First-principles data

PET-OMAD-S (machine-learned potential) run on LiInSe₂ (LISe) in R-3m, rhombohedral finished: formation energy = -0.81 eV per atom
DFT-PBEsol run on NbSiC₂ in P-4m2, tetragonal finished: formation energy = 0.24 eV per atom
DFT-PBEsol run on Ta3Ru2W in P4/mmm finished: formation energy = -0.28 eV per atom
PET-OMat-S (machine-learned potential) run on Co3NiAl4 in Im-3m finished: formation energy = -0.61 eV per atom
DFT-PBE run on GaBP₂ in P3m1, trigonal finished: formation energy = -0.12 eV per atom
AM05 run on Zr₂MoN in P6₃/mmc, hexagonal (remark: doubtful: it includes the strain energy of another functional's geometry) finished: formation energy = -0.80 eV per atom
DFT-PBEsol run on Rb3KF4 in Pm-3m finished: formation energy = -2.68 eV per atom
DFT (r2SCAN) run on K₄HCl₃ in Pm-3m, cubic (remark: doubtful: it includes the strain energy of another functional's geometry) finished: formation energy = -1.73 eV per atom
DFT-PBE run on NbRu2Al in P4/mmm finished: formation energy = -0.58 eV per atom
DFT (r2SCAN) run on HfZr₂N₃ in P-3m1, trigonal finished: formation energy = -1.93 eV per atom
DFT-PBE run on NbTiCN in P3m1 (remark: doubtful: it includes the strain energy of another functional's geometry) finished: formation energy = -0.78 eV per atom
DFT-PBEsol run on SrMg₂As₂ in P-3m1, trigonal finished: formation energy = -0.96 eV per atom
SCAN run on NbCu in P63/mmc finished: formation energy = 0.52 eV per atom
DFT-PBEsol run on LiHgN in F-43m, cubic finished: formation energy = 0.27 eV per atom
DFT-PBE run on AlWCN in P3m1, trigonal finished: formation energy = -0.24 eV per atom
DFT-PBEsol run on NaZnGe in P4/nmm, tetragonal finished: formation energy = -0.09 eV per atom
DFT-PBE run on Sn3PbTe4 in Pm-3m finished: formation energy = -0.32 eV per atom
PW91 run on Cu₃Ir in Pm-3m, cubic finished: formation energy = 0.13 eV per atom
vdW-DF-C09 run on NaN3 in C2/m finished: formation energy = -0.41 eV per atom [observed: NaN3 (R-3m): formation enthalpy = 5.19 kcal/mol (298 K)]
DFT-PBEsol run on Mg₃ScB₈ in P6/mmm, hexagonal finished: formation energy = -0.34 eV per atom
DFT-PBEsol run on Rb2O6IBr in R3m finished: formation energy = -0.93 eV per atom
WC run on TaW2N3 in P-62m finished: formation energy = -0.84 eV per atom
DFT (LDA) run on InScN₂ in R3m, rhombohedral finished: formation energy = -1.10 eV per atom
PET-OMAD-S (machine-learned potential) run on LiCuGa₂Te₄ in I-4, tetragonal finished: formation energy = -0.40 eV per atom
DFT-PBEsol run on ScGaN₂ in P3m1, trigonal finished: formation energy = -1.13 eV per atom
DFT-PBE run on In4SbAs3 in P-43m finished: formation energy = -0.20 eV per atom
PET-OMat-S (machine-learned potential) run on Tl₂CdCl₄ in I4/mmm, tetragonal finished: formation energy = -1.20 eV per atom
DFT-PBE run on Pt₇Cu in Fm-3m, cubic finished: formation energy = -0.07 eV per atom
DFT (LDA) run on ZrCu₂Zn in Fm-3m, cubic finished: formation energy = -0.26 eV per atom
PET-OMat-S (machine-learned potential) run on WMoGe₄ in P4/mmm, tetragonal finished: formation energy = -0.03 eV per atom
DFT-PBEsol run on YTaSe4 in P2/c finished: formation energy = -1.10 eV per atom
DFT-PBEsol run on rock-salt BaS in Fm-3m finished: formation energy = -2.15 eV per atom [observed: formation enthalpy = -460 kJ/mol (298 K, tabulated standard enthalpy)]